First-principles data

- SnMgO2 [P4mm], at 4 GPa: PBE+D3(BJ) ΔV/V0 -12.32 %
- Zn2STe [R3m], uniaxially strained by +2.25% along [0001]: PBE energy difference ΔE with respect to the unstrained lattice 3.169 meV/atom, uniaxial normal stress (compression negative) 2.021 GPa
- orthorhombic tridymite (SiO2) [C2221]: PBE length of lattice vector a 5.034 Å, lattice parameter b 8.899 Å, lattice constant c 8.383 Å, density 2.126 g/cm^3, mean distance to the closest neighbouring atom 1.621 Å, closest interatomic contact involving silicon 1.616 Å; vs experimental value: a = 5.034, b = 8.755, c = 8.212 Å (diffraction, on the paper's own axes), density = 2.26 g/cm³ (α-tridymite, natural mineral)
- Li16Nb2N8O [R-3], (0001) biaxial strain, ε = +1.6%: PET-OMat-S (machine-learned potential) mean atomic volume 9.9 Å³ per atom
- MnFeNi6 [P4/mmm], -1% biaxial strain in the (001) plane: MEAM (force field) energy difference ΔE with respect to the unstrained lattice 1.788 meV/atom, mean in-plane stress (negative in compression) -2.580 GPa
- Al2AsSb [Cm], 50% unlike-species pairs, Cm ordering: r²SCAN calculated VBM–CBM gap 0.89 eV
- LaSc2In2N5 [R3m]: revPBE calculated VBM–CBM gap 0.91 eV
- zinc-blende tin carbide [F-43m]: PET-OMAD-S (machine-learned potential) mean atomic volume 15.9 Å³ per atom
- hafnium indium carbide MAX phase, uniaxially strained by -1.2% along [1-100]: PBE mean atomic volume 17.7 Å³ per atom
- MgPtVO4 [Imma]: r²SCAN maximum atom-resolved spin moment 2.020 μB
- GePb3 [P-4m2]: PET-MAD-S 1.6 (machine-learned potential) Voigt–Reuss–Hill shear modulus 14.36 GPa, VRH Young's modulus 38.21 GPa, elastic constant C11 57.76 GPa, elastic constant C12 23.79 GPa, elastic constant C13 30.81 GPa, elastic constant C33 50.69 GPa
- Hf2GeSiO8 [C2/m]: SevenNet-l3i5 (machine-learned potential) Voigt–Reuss–Hill shear modulus 118.1 GPa, VRH Young's modulus 301.0 GPa, ν_VRH 0.275, polycrystalline longitudinal sound velocity 7.101 km s⁻¹, aggregate shear-wave velocity VS 3.959 km s⁻¹, ΘD (elastic) 594.5 K
- Co2GeS2Se [P2_1]: PET-OMat-S (machine-learned potential) Voigt–Reuss–Hill shear modulus 84.03 GPa, VRH Young's modulus 206.8 GPa
- PtAgCuAl [Pmmm]: PBE mean atomic volume 14.8 Å³ per atom
- Pb3Si3CGe5 [P3m1]: LDA formation energy per atom 0.44 eV per atom
- ScBi2FeO6 [R3]: LAK (remark: not the ground state; doubtful: it includes the strain energy of another functional's geometry) formation energy per atom -2.09 eV per atom
- Cd4STe3 [Pmm2]: PBEsol+D3 lowest optical phonon frequency at Γ (imaginary shown as negative) 23.48 cm^-1
- B11 ZrAg, (100) biaxial strain, ε = -1.5%: LDA lowest optical phonon frequency at Γ (imaginary shown as negative) 132.0 cm^-1
- Ti4Si3Ge [P2/m], +2.4% equibiaxial strain in (001), other strain components zero: r²SCAN calculated VBM–CBM gap 0.00 eV
- Cd3SSeTe [P3m1]: MACE-MPA-0 (machine-learned potential) mean atomic volume 31.0 Å³ per atom
- CdZnO2 [P3m1], (0001) biaxial strain, ε = -1.5%: LDA mean atomic volume 13.3 Å³ per atom
- Tl3VSe4 [I-43m], (001) biaxial strain, ε = -4.5%: GW (G0W0 from PBE) calculated VBM–CBM gap 1.73 eV
- AlSc2InN4 [P4/mmm]: SevenNet-0 (machine-learned potential) (remark: without LO-TO splitting) highest phonon wavenumber at q = 0 (without LO–TO splitting) 537 cm^-1
- Na2CaVF7 [Imma]: PBE+U net spin moment 0.18 Bohr magnetons per atom
- SbScSeTe2 [R3m]: PBE+D3(BJ) density 5.997 g/cm^3, mean distance to the closest neighbouring atom 2.861 Å, length of lattice vector a 4.056 Å, lattice constant c 29.21 Å, average of the 6 shortest interatomic distances from the Sc site 2.829 Å
- Na2PtH4 [I4/mmm], (100) biaxial strain, ε = +3%: PBE calculated VBM–CBM gap 2.08 eV
- hcp Nb [P63/mmc]: PBE mean atomic volume 18.6 Å³ per atom; vs experimental value: Nb (Im-3m): volume = 17.98 Å³/atom (diffraction)
- CoCuAl4 [I422]: LDA (remark: doubtful) DOS within ~0.2 eV of EF 0.419 states/eV per atom
- Pb2SnTiO6 [P4mm]: PBE total (electronic + ionic) dielectric constant 57.9; vs experimental value: Pb2SnTiO6 (alloy, P4mm): static permittivity = 941 (298 K, capacitance bridge)
- ZrPtSe4 [P-3m1], (0001) biaxial strain, ε = +1.6%: PBE+D3(BJ) mean atomic volume 22.7 Å³ per atom
- B32 LiGa: PET-OMAD-S (machine-learned potential) (remark: without LO-TO splitting) highest phonon wavenumber at q = 0 (without LO–TO splitting) 355 cm^-1
- tin (Sn) [Ia-3], uniaxially strained by +2% along [001]: rev-vdW-DF2 DOS within ~0.2 eV of EF 0.318 states/eV per atom, energy difference ΔE with respect to the unstrained lattice 1.843 meV/atom, uniaxial normal stress (compression negative) 0.840 GPa